Simulation summary

Calculations on face-centered tetragonal indium with DFT-PBEsol yield an elastic constant C13 of 43.22 GPa, an elastic constant C33 of 50.01 GPa, an elastic constant C44 of 13.23 GPa, a Drude plasma energy (mean over directions) of 10.74 eV, a Drude plasma energy (in the basal plane) of 10.87 eV and a Drude plasma energy (along c) of 10.47 eV. In experiments on it, the C13 is 40.5 GPa (single crystal, 293 K), the C33 is 44.4 GPa (single crystal, 293 K), the C44 is 6.52 GPa (tetragonal, single crystal) and the plasma energy is 10.9 eV (unrestricted Drude plus two-Lorentz fit).